First-principles data

formula, symmetry, system, theory, calculated minimum vertical band gap [eV], experiment
AlN, F-43m, +2.4% uniaxial strain along [111], SCAN, 4.578, "AlN (F-43m): smallest direct gap 5.93 eV (film, spectroscopic ellipsometry)"